Simulation summary

Zr<sub>3</sub>Bi<sub>2</sub>Sb [Cmcm]; HSE06; computed band gap: 0.00 eV
TaNbCN [P21/m]; PBEsol+DMFT; largest persistent d-electron local moment in the paramagnet: 0.097 μ_B; largest instantaneous d-electron local moment: 1.636 μ_B; quasiparticle mass renormalization: 1.043
ZrICl [P1], P1 configuration; MGGAC; computed band gap: 0.63 eV
KUF<sub>6</sub> [R-3]; PBEsol; compression modulus: 12 GPa
delafossite CuAlO2 [R-3m]; rigid-ion Morse (force field); atomic volume: 9.8 Å³ per atom; vs experiment: volume = 10.04 Å³/atom (diffraction)
Cd2Al3GaTe8 [C2]; PBEsol; atomic volume: 31.5 Å³ per atom
Y3Sc3Al2N8 [R3m], +0.75% uniaxial strain along [1-100]; PBEsol; atomic volume: 11.7 Å³ per atom
AgCd<sub>2</sub>AlSe<sub>4</sub> [P1], ordered, space group P1, 58% unlike pairs; HSE06; computed band gap: 1.05 eV